orthorhombic Ti3MoSi4 (Pmmm)
functional: PBEsol
unit-cell edge length a: 3.492 Å
lattice parameter b: 4.308 Å
unit-cell edge length c: 7.513 Å
mass density: 5.171 g/cc
average distance from each atom to its closest neighbor: 2.561 Å
shortest Si–X distance (X in the first shell): 2.555 Å

tetragonal CuSe (P4/nmm), [110] axis strained uniaxially by +1.6%
functional: PBE+D3(BJ)
unit-cell edge length a: 3.729 Å
unit-cell edge length c: 5.212 Å
mass density: 6.532 g/cc
average distance from each atom to its closest neighbor: 2.426 Å
shortest Cu–X distance (X in the first shell): 2.426 Å
longest Cu bond length in the first coordination shell: 2.665 Å
expt.: unstrained CuSe (klockmannite, P63/mmc): density 6.12 g/cm³ (from lattice constants, X-ray)

Li4GeSiS6 (Cm)
functional: PBE
unit-cell edge length a: 6.816 Å
lattice parameter b: 11.74 Å
unit-cell edge length c: 6.105 Å
mass density: 2.181 g/cc
average distance from each atom to its closest neighbor: 2.244 Å
cell angle beta (conventional cell): 90.35 deg

hexagonal V2STe2 (P-6m2), treated as non-magnetic
functional: PBEsol
unit-cell edge length a: 3.740 Å
unit-cell edge length c: 8.696 Å
mass density: 6.135 g/cc
average distance from each atom to its closest neighbor: 2.485 Å

SrCaSn2O6 (Fm-3m), at 5 GPa
functional: r2SCAN
unit-cell edge length a: 8.017 Å
mass density: 5.944 g/cc
average distance from each atom to its closest neighbor: 2.170 Å
shortest Ca–X distance (X in the first shell): 2.834 Å
longest Ca bond length in the first coordination shell: 2.834 Å
relative change in volume ΔV/V_0: -2.735 %

rhombohedral CaAl2HfO6 (R32)
functional: r2SCAN
unit-cell edge length a: 5.196 Å
unit-cell edge length c: 12.52 Å
mass density: 6.273 g/cc
average distance from each atom to its closest neighbor: 1.929 Å
shortest O–X distance (X in the first shell): 1.847 Å
longest O bond length in the first coordination shell: 2.032 Å

monoclinic CdZnCl2Br2 (Cm), biaxial ε_∥ = +2%, (100) plane
functional: r2SCAN+D3(BJ)
unit-cell edge length a: 12.21 Å
lattice parameter b: 3.849 Å
unit-cell edge length c: 6.691 Å
mass density: 4.420 g/cc
average distance from each atom to its closest neighbor: 2.566 Å
shortest Zn–X distance (X in the first shell): 2.465 Å

CaCdSn (P-62m)
functional: PBEsol
unit-cell edge length a: 7.556 Å
unit-cell edge length c: 4.623 Å
mass density: 5.911 g/cc
average distance from each atom to its closest neighbor: 3.007 Å
expt.: a = 7.627, c = 4.7 Å (single crystal, powder XRD)

trigonal GeBi3SbTe7 (P3m1)
functional: rVV10
unit-cell edge length a: 4.437 Å
unit-cell edge length c: 24.22 Å
mass density: 6.892 g/cc
average distance from each atom to its closest neighbor: 3.110 Å

orthorhombic NiZnSiO4 (Pnma)
functional: PBE+U
unit-cell edge length a: 10.31 Å
lattice parameter b: 6.034 Å
unit-cell edge length c: 4.823 Å

rutile GeO2 (P4_2/mnm)
functional: PBEsol
unit-cell edge length a: 4.426 Å
unit-cell edge length c: 2.887 Å
mass density: 6.144 g/cc
average distance from each atom to its closest neighbor: 1.885 Å
expt.: a = 4.395, c = 2.86 Å (X-ray diffraction), density 6.239 g/cm³ (α, tetragonal, 293 K)

tetragonal Zr2Ir (I4/mcm)
functional: r2SCAN
unit-cell edge length a: 6.504 Å
unit-cell edge length c: 5.787 Å
mass density: 10.17 g/cc
average distance from each atom to its closest neighbor: 2.805 Å
shortest Zr–X distance (X in the first shell): 2.805 Å
longest Zr bond length in the first coordination shell: 3.673 Å
expt.: a = 6.51, c = 5.62 Å (C16)